DFT results

Task: estimate the GGA-PBEsol result for Co3NiGe4 (space group R3) (+0.8% biaxial strain in the (0001) plane).
Answer: energy relative to the unstrained cell 1.516 meV/atom and mean in-plane stress, positive in tension 2.453 GPa

Q: What does SevenNet-l3i5 (machine-learned potential) give for bcc Fe (space group Im-3m) (+3% biaxial strain in the (001) plane, other dimensions held)?
A: The energy relative to the unstrained cell is 13.67 meV/atom and the mean in-plane stress, positive in tension is 6.305 GPa.

Task: estimate the GGA-PBEsol result for a 2D sheet of ReMoS4.
Answer: lattice constant a 3.084 Å, lattice constant b 5.459 Å, mean distance to the nearest neighbour 2.377 Å and height between the outermost atoms 3.293 Å

Q: What does GGA-PBEsol give for Cs2SnGeBr3Cl3 (space group Pmmm) (-1.5% biaxial strain in the (001) plane) (remark: doubtful)?
A: The energy relative to the unstrained cell is 3.515 meV/atom.

When CoCl2 (CdCl2 type, R-3m) is measured, the density is 3.356 g/cm³.
Q: What does GGA-PBE give for cobalt dichloride (space group I-42d) (remark: not the ground state)?
A: The density is 2.583 g/cm³, the mean distance to the nearest neighbour is 2.260 Å, the lattice constant a is 5.807 Å, the lattice constant c is 9.899 Å and the mean distance from the Co site to its 4 nearest neighbours is 2.260 Å.

Measurements on AgNbO3 (Pbcm) find a volume of 12.15 Å³/atom (292 K, diffraction).
Q: What does GGA-PBE give for silver niobium oxide (space group Fd-3m)?
A: The volume is 14.5 Å³ per atom.

Experiment gives BiCuSe2 (phase not stated) a formation enthalpy of -0.2744 eV/atom (298 K, EMF).
Task: estimate the GGA-PBE result for BiCuSe2 (space group R3m).
Answer: energy of formation -0.11 eV per atom

Task: estimate the WC result for PtPd (space group P4/mmm) (on the lattice of NiPt).
Answer: density of states within about 0.2 eV of the Fermi level 1.320 states/eV per atom and mean Fermi velocity 4.421 10⁵ m/s

Q: What does HSE06@PBE give for CsKSn2Cl6 (space group P4/mmm)?
A: The calculated band gap is 1.07 eV.

Task: estimate the DFT-LDA result for InGa3Se4 (space group P3m1).
Answer: energy of formation -0.53 eV per atom

Experiment gives NiAl (CsCl type (B2), Pm-3m) a Poisson's ratio of 0.31.
Task: estimate the PET-OMAD-S (machine-learned potential) result for nickel monoaluminide (space group R-3m) (started as CuPt type).
Answer: elastic constant C44 57.11 GPa, Poisson's ratio (Hill average) 0.307, longitudinal speed of sound in a polycrystal 6.124 km/s, transverse speed of sound in a polycrystal 3.233 km/s and elastic Debye temperature 467.1 K

Task: estimate the DFT-LDA result for a 2D sheet of ordered MoS0.5Se1.5.
Answer: calculated band gap 1.62 eV